DFT results

## ordered In<sub>0.75</sub>Ga<sub>0.25</sub>Sb [#25]
hybrid DFT (HSE06) results
theoretical max. energy gap near E<sub>F</sub>: 0.395 eV
theoretical E<sub>LUMO</sub> − E<sub>HOMO</sub>: 0.395 eV

## ZnMoO4 [P2/c], Cu substituting for Zn, 1 in 4
hybrid DFT (HSE06) results
remark: doubtful
theoretical max. energy gap near E<sub>F</sub>: 2.886 eV
measured: undoped ZnMoO4 (wolframite, P2/c): band gap = 3.22 eV

## AgCd2GaTe4 [I-42m], Pb substituting for Ga, 1 in 4
hybrid DFT (HSE06) results
theoretical max. energy gap near E<sub>F</sub>: 0.430 eV
theoretical E<sub>LUMO</sub> − E<sub>HOMO</sub>: 0.000 eV

## CaMg2N2 [P-3m1], P substituting for N, 1 in 18
DFT (LDA) results
theoretical max. energy gap near E<sub>F</sub>: 1.860 eV
theoretical E<sub>LUMO</sub> − E<sub>HOMO</sub>: 1.860 eV
measured: undoped CaMg2N2 (trigonal P-3m1): band gap = 3.2 eV (powder, 300 K, diffuse reflectance)

## Mg<sub>3</sub>Cd<sub>2</sub>ZnSe<sub>6</sub> [#156]
DD-RSH-CAM results
theoretical max. energy gap near E<sub>F</sub>: 2.792 eV
theoretical E<sub>LUMO</sub> − E<sub>HOMO</sub>: 2.792 eV

## In<sub>3</sub>Ga<sub>2</sub>Al<sub>2</sub>As<sub>7</sub> [#1], neutral arsenic-on-aluminum antisite defect (site 1 of 2), supercell of 28 atoms
hybrid DFT (HSE06) results
theoretical max. energy gap near E<sub>F</sub>: 0.294 eV
theoretical E<sub>LUMO</sub> − E<sub>HOMO</sub>: 0.294 eV

## AgCuCdGeSe4 [I-4]
hybrid DFT (HSE06) results
theoretical max. energy gap near E<sub>F</sub>: 0.839 eV
theoretical E<sub>LUMO</sub> − E<sub>HOMO</sub>: 0.839 eV

## magnesium heptaboride (MgB<sub>7</sub>) [#74]
HISS+SOC results
theoretical max. energy gap near E<sub>F</sub>: 2.499 eV
theoretical E<sub>LUMO</sub> − E<sub>HOMO</sub>: 2.499 eV
measured: band gap = 1.9 eV (single crystal, UV-vis spectroscopy)